The (100) surface of Pb2SSe (Pmn21) (6.4 Å film) was studied in DFT (PBEsol), where its calculated band gap equals 0.51 eV. Experimentally, bulk PbS0.5Se0.5 (alloy, Fm-3m) has a band gap of 0.33 eV (300 K).